Calculated properties

Calculations on BeAl2SiO6 (P-1) with r2SCAN yield a modulus of rigidity of 139 GPa and an elastic modulus of 342 GPa.
With r2SCAN, we obtain for FeMnZrHfSi₂ (Pmc2₁, orthorhombic) a modulus of rigidity of 97 GPa and an elastic modulus of 236 GPa.
Calculations on FeZr₂H₅ (P4/ncc, tetragonal) with r2SCAN yield a modulus of rigidity of 77 GPa and an elastic modulus of 195 GPa.
With r2SCAN, we obtain for RuPt (R-3m) a modulus of rigidity of 105 GPa and an elastic modulus of 282 GPa.
With r2SCAN+rVV10, we obtain for Al₃GaCs₆As₂Se₆ (P2₁, monoclinic) a modulus of rigidity of 11 GPa and an elastic modulus of 28 GPa.
With r2SCAN, we obtain for CsCa3SiAs (P-421m) a modulus of rigidity of 11 GPa and an elastic modulus of 29 GPa.
With PBEsol, we obtain for AlCu₂Te₃ (Cmc2₁, orthorhombic) a modulus of rigidity of 18 GPa and an elastic modulus of 49 GPa.
With r2SCAN, we obtain for ZnSiN₂ (P4₁2₁2, tetragonal) a modulus of rigidity of 108 GPa and an elastic modulus of 277 GPa.
With r2SCAN, we obtain for GaY₃N₂ (P6₃/mmc, hexagonal) a modulus of rigidity of 75 GPa and an elastic modulus of 183 GPa.
With r2SCAN+U, we obtain for Ga₆Ni₁₇O₂₆ (P1, triclinic) a modulus of rigidity of 101 GPa and an elastic modulus of 258 GPa.
With r2SCAN, we obtain for Gd₃SbO₇ (Cmcm, orthorhombic) a modulus of rigidity of 89 GPa and an elastic modulus of 227 GPa.
Calculations on Rh₂Ce₂O₇ (Fd3̄m, cubic) with r2SCAN yield a modulus of rigidity of 88 GPa and an elastic modulus of 232 GPa.
With r2SCAN, we obtain for In₃Rh (P4₂/mnm, tetragonal) a modulus of rigidity of 49 GPa and an elastic modulus of 125 GPa.
With r2SCAN, we obtain for V₂Zn₃O₈ (P4₃32, cubic) a modulus of rigidity of 47 GPa and an elastic modulus of 126 GPa.
Calculations on Ta₈Ba₇O₂₄ (P3̄m1, trigonal) with r2SCAN yield a modulus of rigidity of 78 GPa and an elastic modulus of 201 GPa.
Calculations on AlNi₄Gd (Cmmm, orthorhombic) with r2SCAN yield a modulus of rigidity of 70 GPa and an elastic modulus of 182 GPa.
With r2SCAN, we obtain for Co₅Zr₃Si (P3̄m1, trigonal) a modulus of rigidity of 87 GPa and an elastic modulus of 224 GPa.
Calculations on B33 CoZr with r2SCAN yield a modulus of rigidity of 42 GPa and an elastic modulus of 114 GPa. Experiment gives CoZr (Pm-3m) a shear modulus of 49.2 GPa (polycrystal, 296 K, ultrasonic) and a Young's modulus of 132 GPa (polycrystal, 296 K, ultrasonic).
Calculations on V₃SnPb₂SrTlO₁₂ (P1̄, triclinic) with r2SCAN yield a modulus of rigidity of 18 GPa and an elastic modulus of 44 GPa.
With r2SCAN+rVV10, we obtain for SnAgF₆ (P1̄, triclinic) a modulus of rigidity of 15 GPa and an elastic modulus of 39 GPa.
Calculations on RuNi₂V₅ (P4/mmm, tetragonal) with r2SCAN yield a modulus of rigidity of 78 GPa and an elastic modulus of 208 GPa.
With r2SCAN+rVV10, we obtain for As₁₇H₉S₁₉ (P1, triclinic) a modulus of rigidity of 4 GPa and an elastic modulus of 11 GPa.
Calculations on Pt₂Sr₃ (R3̄, rhombohedral) with r2SCAN+rVV10 yield a modulus of rigidity of 19 GPa and an elastic modulus of 49 GPa.
Calculations on SnGa₂CdN₄ (I4̄, tetragonal) with r2SCAN yield a modulus of rigidity of 77 GPa and an elastic modulus of 199 GPa.